Simulation summary

GGA-PBEsol run on InAlO3 (space group C2/m), (100) surface, 12.6 Å film finished: specific surface energy = 0.49 J m-2
vdW-DF-cx run on Si2CGe (space group R3m), (11-20) surface, 10.0 Å film (remark: doubtful) finished: DOS within ~0.2 eV of EF = 0.331 states/eV per atom
GGA-PBEsol run on InGa2Al2As5 (indium gallium aluminum arsenide) (space group I-4m2), (100)-oriented surface, 4.1 Å slab finished: electron affinity χ = 3.85 eV
LDA run on Hf2VSe6 (space group C2/m), sheet, 1 layer (remark: doubtful: it includes the strain energy of another functional's geometry) finished: formation energy per atom = -1.00 eV/atom
WC run on ScInN2 (space group P4/mmm), (110) surface, 9.1 Å film finished: specific surface energy = 1.09 J m-2
GGA-PBEsol run on barium iodide (BaI2) (space group P31m), neutral vacancy on the barium sublattice (V_Ba) (site 2 of 2), 27-atom host supercell (remark: doubtful: the moment doesn't fit the electron count, so bands are partly filled on this k-mesh) finished: net spin magnetic moment per cell = 0.934 μB, max. atomic spin moment ms = 0.073 μB
LDA run on Hf2CN (space group R-3m) finished: a-axis length = 3.189 Å, c-axis lattice parameter = 15.61 Å, crystal density = 13.88 g/cm^3, mean NN distance = 2.250 Å, minimum nearest-neighbour distance = 2.247 Å
GGA-PBE run on LaSn2Pb intermetallic (space group P4/mmm) finished: isotropic aggregate VP = 3.177 km/s, transverse acoustic velocity vT in polycrystalline form = 1.714 km/s, Debye temperature derived from elastic moduli = 185.5 K
GGA-PBEsol run on CeOPRu(100) surface (space group P4/nmm), 7.9 Å slab finished: electron work function = 3.82 eV
MACE-MPA-0 (machine-learned potential) run on Ti2TaAl3 intermetallic (space group Pmmm), (110)-oriented surface, 4.6 Å slab finished: specific surface energy = 1.65 J m-2
GGA-PBEsol run on GeSi3W2 (space group Cmmm), niobium-on-tungsten substitution (Nb_W) (next to 10 Si), 1/8 substitution finished: substitutional energy = -0.54 eV
SevenNet-0 (machine-learned potential) run on TiAuAg2 intermetallic (space group P4/mmm) (remark: doubtful: it relaxed to a cell whose proportions differ from the given one's by over 8%) finished: mean atomic volume = 17.7 Å^3/atom
PBE0@PBE run on ZrHf3O8 (zirconium hafnium oxide) (space group P2/m), neutral vacancy on the oxygen sublattice (V_O) (site 2 of 4), 24-atom host supercell finished: theoretical widest gap in the density of states around EF = 3.318 eV, theoretical gap between the highest occupied and lowest unoccupied levels = 2.641 eV
HSE06@PBE run on Ge2SSe (space group P2_1/m), atomically thin sheet, 3L finished: E_vac − E_VBM = 5.02 eV; vs measured: Ge2SSe (alloy, Pnma): ionisation energy = 5.6 eV (XPS)
HSE06+D3(BJ) run on silver oxide (Ag2O), thin (111)-oriented layer, ~11 Å thick finished: theoretical bandgap energy = 1.50 eV
HSE03 run on gallium telluride (GaTe), neutral tellurium-on-gallium antisite (Te_Ga) (site 3 of 3) in a sheet, 36-atom host supercell (remark: doubtful) finished: electron affinity χ = 4.28 eV
GGA-PBE run on W4SSe7 (space group P3m1), V substituting for W (site 1 of 4), 1 in 12 (remark: doubtful) finished: net spin magnetic moment per cell = 0.192 μB, max. atomic spin moment ms = 0.144 μB
GGA-PBEsol run on TaCu (space group R-3m) finished: theoretical bandgap energy = 0.00 eV
WC run on CSi3 (space group R3m) finished: DOS within ~0.2 eV of EF = 0.217 states/eV per atom, average Fermi velocity = 7.786 10⁵ m/s
LAK run on silica (SiO2) (space group Cc), (010)-oriented surface, 13.1 Å slab finished: E_vac − E_VBM = 6.66 eV; vs measured: SiO2 (amorphous): ionisation energy = 9.4 eV
GGA-PBEsol run on SnSi7Ge8 (space group P1), neutral Si vacancy (site 5 of 7), 32-atom cell, from the pure elements (remark: doubtful: it includes the strain energy of another functional's geometry) finished: formation enthalpy = 2.38 eV
r2SCAN+rVV10 run on beta-Mn2V2O7 (space group C2/m), (010) surface, 12.8 Å film (remark: doubtful: it includes the strain energy of another functional's geometry) finished: specific surface energy = 0.92 J m-2
GGA-PBE run on O3-lithium cobalt oxide(11-20) surface, 4.3 Å slab finished: electron work function = 4.41 eV; vs measured: LiCoO2 (R-3m): work function = 4.36 eV (p-type)
GGA-PBEsol run on HfZr2O6 (hafnium zirconium oxide) (space group C2) finished: Zr–neighbour distance averaged over the 4 closest atoms = 1.957 Å